We ran PBEsol on UOSe in P4/nmm and found that its cell volume per atom is 16.8 Å^3/atom. In experiments on it, the volume is 17.48 Å³/atom (113 K, diffraction).

When GaSiSn2Bi2 in Pm is calculated with HSE12s, the cell volume per atom is 25.7 Å^3/atom.

We ran r2SCAN on Ba2CuSi2O7 in P-42_1m and found that its cell volume per atom is 15.3 Å^3/atom. Measurements on it find a volume of 15.19 Å³/atom (diffraction).

We ran optB86b-vdW on ordered YSc2In0.5Ga0.5C in I4/mmm and found that its cell volume per atom is 19.7 Å^3/atom.

When Ga4NPAs2 in I-42m is calculated with HSE06, the cell volume per atom is 18.8 Å^3/atom.

When MoCu3RuNi3 in Pmm2 is calculated with PET-OMat-S (machine-learned potential), the cell volume per atom is 12.3 Å^3/atom.

When ordered Mg0.5Zn0.375Hg0.125F in R-3m is calculated with PBEsol, the cell volume per atom is 16.7 Å^3/atom.

We ran MACE-MPA-0 (machine-learned potential) on AuTlS2 in P4/mbm and found that its cell volume per atom is 27.2 Å^3/atom.

When Fe12PdPt3 in Im-3m is calculated with EAM (force field), the cell volume per atom is 12.1 Å^3/atom.

When ordered W0.8Mo0.2S1.4Se0.6 in Cm is calculated with r²SCAN+D3(BJ), the cell volume per atom is 18.8 Å^3/atom.

When Nb3Te5Se in Cm is calculated with r²SCAN+D3(BJ)-ATM, the cell volume per atom is 26.6 Å^3/atom.

We ran SG4 on ordered In0.8Al0.2P0.6As0.4 in I-4m2 and found that its cell volume per atom is 25.3 Å^3/atom.